Computed values

[PW91] CrSi2-type TaGe₂, under biaxial strain of +2.25% in the (0001) plane: theoretical band gap = 0.00 eV [experiment: unstrained TaGe2 (C40, P6222): band gap 0 eV (a metal, no gap)]
[LDA+SOC] GaInNAs in P3m1, no. 156: DOS within ~0.2 eV of E_F = 0.097 states/eV per atom
[PBEsol] AlGa₅N₆ in P3m1, no. 156, under biaxial strain of -0.5% in the (0001) plane: theoretical band gap = 2.13 eV
[r²SCAN] W₂MoN₃ in I4/mmm, no. 139: DOS within ~0.2 eV of E_F = 0.291 states/eV per atom
[PBEsol] double perovskite BiCuCs₂Cl₆, under an applied pressure of 4 GPa: lattice constant a = 10.06 Å, crystal density = 4.899 g/cm³, mean nearest-neighbour distance = 2.640 Å, minimum first-shell distance around Cl = 2.375 Å, longest Cl–X distance (X = first-shell neighbor) = 2.655 Å, relative volume change = -8.549 %
[PBEsol] NiCoMn₂ in Pmmm, no. 47, under biaxial strain of +1% in the (001) plane: cell volume per atom = 10.8 A^3/atom
[PBEsol] Al₃InPd₂ in Fmm2, no. 42, +2% biaxial strain parallel to (100), zero out-of-plane strain (remark: doubtful): E(ε) − E(0) = 9.428 meV per atom
[WC] Ba2LaPO6 in Fm-3m: average electron effective mass = 0.54 m₀
[r²SCAN] GeSiO₄ in P6̄m2, no. 187, under an applied pressure of 2 GPa: average electron effective mass = 0.54 m₀
[GFN1-xTB (tight binding)] Ga2PAs in R3m, on the lattice of In2PAs (remark: without LO-TO splitting): ω_max(Γ) = 235 cm-1
[PBE] Pd₂Pt in I4/mmm, no. 139: DOS within ~0.2 eV of E_F = 2.102 states/eV per atom
[PET-OMat-S (machine-learned potential)] B2 RuTi, +2.4% uniaxial strain parallel to [110]: cell volume per atom = 14.8 A^3/atom [experiment: unstrained RuTi (Pm-3m): volume 14.42 Å³/atom (diffraction)]
[PET-OMAD-S (machine-learned potential)] ZrHfCa₂S₆ in R3, no. 146, under an applied pressure of 8 GPa: cell volume per atom = 20.9 A^3/atom
[PBEsol] AlGa₂In₃P₆ in Cm, no. 8, under uniaxial strain of +2% in the [100] direction, other dimensions fixed: average electron effective mass = 0.09 m₀
[PBEsol] AlNb₆Sb in Pm3̄, no. 200: DOS within ~0.2 eV of E_F = 1.331 states/eV per atom
[PBEsol] Heusler InAu₂La: DOS within ~0.2 eV of E_F = 0.478 states/eV per atom, Fermi velocity averaged over the Fermi surface = 7.467 10⁵ m/s
[LDA] Cd₂Ni₃Co₃C₂ in P4mm, no. 99: DOS within ~0.2 eV of E_F = 0.733 states/eV per atom, maximum local spin moment = 0.001 Bohr magnetons
[PBE+D3] rock-salt GaN: cell volume per atom = 9.5 A^3/atom [experiment: GaN (P63mc): volume 11.52 Å³/atom (diffraction)]
[PBEsol] TiBaO₃ in Amm2, no. 38, under biaxial strain of -2.4% in the (001) plane: E(ε) − E(0) = 17.91 meV per atom, mean in-plane stress σ_∥ (positive = tensile) = -9.523 GPa
[revPBE] GeCr₂SiSe₆ in R3, no. 146: directionally averaged hole effective mass (harmonic mean) = 2.036 m₀, maximum local spin moment = 2.854 Bohr magnetons
[PET-OMat-S (machine-learned potential)] Co₄YLu in F4̄3m, no. 216: bulk modulus K = 101 GPa
[PET-MAD-S 1.6 (machine-learned potential)] SnCuAg₂ in Pm, no. 6: cell volume per atom = 17.3 A^3/atom
[PBE+D3] Al₂BN₃, freestanding sheet, in-plane strain: -1%, biaxial: lowest zone-center optical phonon frequency (negative if imaginary) = 163.8 cm-1
[LAK] Sn2SSe3 in P-6m2, on the lattice of W2SSe3 (remark: doubtful): DOS within ~0.4 eV of E_F = 0.551 states/eV per atom